Simulation summary

wurtzite ZnTe [P63mc], +3.6% shear strain between [11-20] and [0001] | MS2 | calculated band gap 1.58 eV; vs measured: ZnTe (P63mc): band gap 2.3 eV (nanostructure, micro-photoluminescence of single nanowires at room temperature)